Calculated properties

In experiments on Mn2Ti (P63/mmc), the volume is 13.27 Å³/atom (diffraction). According to DFT (PBE), Mn2Ti (Fd-3m, #227) has a cell volume per atom of 12.7 A^3/atom. Measurements on Cs2Se (phase not stated) find a density of 4.39 g/cm³ (pycnometric). At the rev-vdW-DF2 level, Cs2Se (Fm-3m) shows a volumetric mass density of 3.91 g/cm^3 and an energy above the convex hull of competing phases of 16 meV atom⁻¹. According to r²SCAN+rVV10, W4K2O13 (P-1, #2) has a G of 31 GPa and a Young's modulus of 82 GPa. According to the RPA on formation and cohesion (on PBEsol's orbitals), NbTiC2 (R-3m, #166) (remark: from hcp Ti) has an energy of formation from the elements within the RPA of -0.83 eV/atom. According to DFT (r2SCAN), La4CaSb4Te (I4/mmm, #139) has a volumetric mass density of 5.75 g/cm^3, an energy above the convex hull of competing phases of 16 meV atom⁻¹, an energy of cohesion of 4.62 eV/atom and a density of states at the Fermi level of 0.023 per eV per atom. According to DFT (r2SCAN), ReFeLa2N5 (P4/mmm, #123) has a bulk modulus B of 224 GPa. According to DFT (r2SCAN), Ar3Rb2K4Te3 (I4/mmm) has a net magnetic moment μ of 0.00 Bohr magnetons per atom. At the r²SCAN+U level, K2MnP2O7 (P-421m) shows a net magnetic moment μ of 0.00 Bohr magnetons per atom. According to r²SCAN+D4, ClO (P-1) has a theoretical band gap of 0.55 eV. According to r²SCAN+U, corundum-type Co2O3 (remark: with a line 96% as strong at 639 cm⁻¹) has a dominant Raman peak position (shifts > 50 cm⁻¹) of 468 1/cm. When Cr2MnS4 (spinel, Fd-3m) is measured, the saturation moment per atom is 0.171 μB (1.5 K, extrapolated to zero field, magnetization). At the r²SCAN+rVV10 level, Cr2MnS4 (C2/m, #12) shows a net magnetic moment μ of 0.00 Bohr magnetons per atom. At the r²SCAN+U level, MnRbBr3 (Cmcm, #63) shows a formation energy per atom of -1.56 eV/atom. At the DFT (r2SCAN) level, KAuTe2 (Pmmm) shows a formation energy per atom of -0.56 eV/atom. At the DFT (r2SCAN) level, ThTi2H6 (R-3m) shows a net magnetic moment μ of 0.00 Bohr magnetons per atom. At the DFT (r2SCAN) level, ThCd4Cu3O12 (Im-3, #204) shows a cell volume per atom of 11.9 A^3/atom. According to DFT (PBE), CrV2BC2 (Cmcm, #63) has a cell volume per atom of 8.8 A^3/atom.